First-principles data

Crystal & Symmetry & Functional & Volume [Å³ per atom] & observed \\
\hline
K2HfB2O6 & R-3m, No. 166 & r²SCAN & 12.7 & - \\
InCo4As3 & Imm2, No. 44 & r²SCAN & 14.0 & - \\
MnCoB2O5 & P-1, No. 2 & r2SCAN+U & 10.1 & - \\
CoMgP & Pnma, No. 62 & r²SCAN & 13.0 & - \\
Mn3Cu3O8 & P4_32_12, No. 96 & r2SCAN+U & 10.2 & - \\
Nb2FeSe4 & C2/m, No. 12 & r²SCAN & 19.8 & - \\
CrRb2I5 & Cm, No. 8 & r2SCAN+U+rVV10 & 43.4 & - \\
alpha-sodium trioxovanadate(V) & - & r²SCAN & 13.8 & NaVO3 (Cc): volume 13.74 Å³/atom (diffraction) \\
indium(III) antimonide-IV & Cmcm, No. 63 & r2SCAN+rVV10 & 27.9 & InSb (F-43m): volume 33.98 Å³/atom (diffraction) \\
TcCa2NaO5 & Immm, No. 71 & r²SCAN & 13.3 & - \\
SnRb6Cl8 & R-3, No. 148 & r2SCAN+rVV10 & 33.0 & - \\
NpIn2TlO8 & Cmmm, No. 65 & r²SCAN & 13.7 & - \\
Li3Cu4F12 & Im-3 & r²SCAN & 10.7 & - \\
Al2Fe3B2 & P2/m, No. 10 & r²SCAN & 9.9 & - \\
C7H8AgN3O4 & P-1, No. 2 & r2SCAN+rVV10 & 9.4 & volume 9.93 Å³/atom (173 K, diffraction) \\
C6H4ClN3 & Fdd2 & r2SCAN+rVV10 & 11.1 & volume 11.94 Å³/atom (293 K, diffraction) \\